PET-MAD-S 1.6+D3(BJ) (machine-learned potential) predicts that rhombohedral indium scandium oxide (InScO3) (No. 155) (remark: without LO-TO splitting) has a highest zone-center phonon frequency of 636 cm-1.
HSE06 gives Cd2SnSiP4 (I-42m) (on the lattice of Cd2SnSiAs4) a theoretical smallest direct gap of 0.420 eV.
PBEsol gives CuAg3In2 (P2/m) (remark: doubtful: it relaxed to a cell whose proportions differ from the given one's by over 8%) a density of states within about 0.2 eV of the Fermi level of 0.299 states/eV per atom, a shear modulus (Hill average) of 17.59 GPa, a Young's modulus (Hill average) of 49.79 GPa, a Drude plasma energy (mean over directions) of 8.088 eV, a resistivity times mean free path, ρλ (mean over directions) of 9.231 10⁻¹⁶ Ω m² and a Poisson's ratio (Hill average) of 0.416.
rVV10 predicts that rhombohedral lithium hafnium chloride (No. 148) has a lowest optical phonon at the zone centre (negative if imaginary) of 82.66 cm⁻¹.
SOGGA predicts that cubic RuCo2Ga intermetallic (No. 225) has a density of states within about 0.2 eV of the Fermi level of 0.775 states/eV per atom, a mean Fermi velocity of 3.093 10⁵ m/s, a spin polarisation near the Fermi level of -27.06 %, a shear modulus (Hill average) of 74.02 GPa, a Young's modulus (Hill average) of 200.3 GPa and an elastic constant C11 of 266.7 GPa.
r²SCAN gives tetragonal yttrium zinc silicide (Y4ZnSi3) (No. 123) (on the lattice of Y4ZnGa3) a mean distance to the nearest neighbour of 3.078 Å and a mean distance from the Si site to its 8 nearest neighbours of 3.080 Å.
DD-r2SCANH predicts that cubic lithium oxide (No. 225) (-3% biaxial strain in the (110) plane) has a theoretical band gap of 8.6 eV. As measured, unstrained Li2O (Fm-3m) has a band gap of 8.0 eV.
PBEsol predicts that hexagonal Zr2BTe (No. 194) has a density of states within about 0.2 eV of the Fermi level of 0.524 states/eV per atom, a shear modulus (Hill average) of 84.47 GPa, a Young's modulus (Hill average) of 207.6 GPa, an elastic constant C11 of 207.1 GPa, an elastic constant C12 of 76.04 GPa and an elastic constant C13 of 85.89 GPa.
GAM predicts that trigonal TaWMo4 intermetallic (No. 164) has a formation energy of -0.1 eV/atom.
rVV10 gives tetragonal MoSbBi (No. 139) (at 1 GPa) a lowest optical phonon at the zone centre (negative if imaginary) of 13.13 cm⁻¹.
r²SCAN predicts that In2Al3GaAs4P2 (Cm) (at 4 GPa) has a lowest optical phonon at the zone centre (negative if imaginary) of 34.53 cm⁻¹.
r²SCAN gives cubic Au6MgAl intermetallic (No. 225) a lowest optical phonon at the zone centre (negative if imaginary) of -27.68 cm⁻¹.
MACE-MPA-0 (machine-learned potential) predicts that trigonal Cd3SSe2 (No. 156) has a formation energy of -0.6 eV/atom.
r²SCAN gives AuInS2 (I-42d) a formation energy of -0.4 eV/atom.
r²SCAN predicts that tetragonal Ga4CO4 (No. 82) (+1.5% uniaxial strain along [110], other dimensions held) has a static dielectric constant of 8.
PET-OMAD-S (machine-learned potential) predicts that Au2GeSe2Te (Imm2) has a lowest optical phonon at the zone centre (negative if imaginary) of 10.78 cm⁻¹.